Computed values

Within DFT (PBEsol), SrNb2O6 (strontium metaniobate) in P4/mmm (under biaxial strain of +1.5% in the (001) plane) is found to have a wavenumber of the lowest-lying optical phonon at the Brillouin zone centre (negative if imaginary) of -195.7 cm-1, an average high-frequency dielectric constant of 6.185, a zero-frequency electronic refractive index (directional average) of 2.487 and a Δn (n_e − n_o) of -0.023.
TiS2 (titanium disulphide) in P-3m1 (+2.4% equibiaxial strain in (0001), other strain components zero) was studied in DFT-LDA, where its wavenumber of the lowest-lying optical phonon at the Brillouin zone centre (negative if imaginary) equals 164.1 cm-1.
Within SevenNet-l3i5 (machine-learned potential), TaNbAsP in Cm is found to have a wavenumber of the lowest-lying optical phonon at the Brillouin zone centre (negative if imaginary) of 106.0 cm-1.
Within PBE+D3(BJ)-ATM, AlN in F-43m (-1% biaxial strain in the (111) plane) is found to have a wavenumber of the lowest-lying optical phonon at the Brillouin zone centre (negative if imaginary) of 663.2 cm-1.
Within PBE+D3, zinc-blende indium monoantimonide (-1% [111] uniaxial strain) is found to have a wavenumber of the lowest-lying optical phonon at the Brillouin zone centre (negative if imaginary) of 171.9 cm-1.
Within PET-OMat-S+D3(BJ) (machine-learned potential), AlB2P2Sb in P3m1 (at 5 GPa) is found to have a wavenumber of the lowest-lying optical phonon at the Brillouin zone centre (negative if imaginary) of 88.93 cm-1.
Within PET-OMAD-S (machine-learned potential), Ta5NbN6 in P-6 is found to have a wavenumber of the lowest-lying optical phonon at the Brillouin zone centre (negative if imaginary) of 154.1 cm-1.
α-BIBO was studied in DFT (PBEsol), where its wavenumber of the lowest-lying optical phonon at the Brillouin zone centre (negative if imaginary) equals 125.5 cm-1, its average high-frequency dielectric constant equals 3.495 and its zero-frequency electronic refractive index (directional average) equals 1.869. In the lab, it shows an electronic permittivity of 2.9 (monoclinic, single crystal, along b, 300 K, polarized IR reflectivity) and a refractive index of 1.784 (single crystal, at 1064 nm, middle principal value, 298 K).
Within DFT (PBE), cubic SrNbO3 (-0.5% [110] uniaxial strain) is found to have a wavenumber of the lowest-lying optical phonon at the Brillouin zone centre (negative if imaginary) of 82.55 cm-1.
Within Stillinger-Weber (force field), CdZnSeTe in R3m (under biaxial strain of -3.6% in the (10-10) plane) is found to have a wavenumber of the lowest-lying optical phonon at the Brillouin zone centre (negative if imaginary) of 68.13 cm-1.
Within MACE-MPA-0 (machine-learned potential), Mo7Rh in Amm2 is found to have a wavenumber of the lowest-lying optical phonon at the Brillouin zone centre (negative if imaginary) of -95.79 cm-1.
Within MACE-MPA-0 (machine-learned potential), Pb2MgFeO4 in Pmmm is found to have a wavenumber of the lowest-lying optical phonon at the Brillouin zone centre (negative if imaginary) of -133.5 cm-1.
ThAu2 in P6/mmm was studied in SevenNet-0 (machine-learned potential), where its wavenumber of the lowest-lying optical phonon at the Brillouin zone centre (negative if imaginary) equals 40.29 cm-1.
MgCdSSe in P3m1 (+3.6% strain along the [11-20] axis, no transverse cell relaxation) was studied in DFT (PBEsol), where its wavenumber of the lowest-lying optical phonon at the Brillouin zone centre (negative if imaginary) equals 50.00 cm-1, its average high-frequency dielectric constant equals 5.481 and its zero-frequency electronic refractive index (directional average) equals 2.341.
Within SevenNet-0 (machine-learned potential), Na4RuO4 in I4/m is found to have a wavenumber of the lowest-lying optical phonon at the Brillouin zone centre (negative if imaginary) of 85.02 cm-1.
Within DFT (PBE), MgZnSe2 in P-4m2 is found to have a wavenumber of the lowest-lying optical phonon at the Brillouin zone centre (negative if imaginary) of 72.21 cm-1.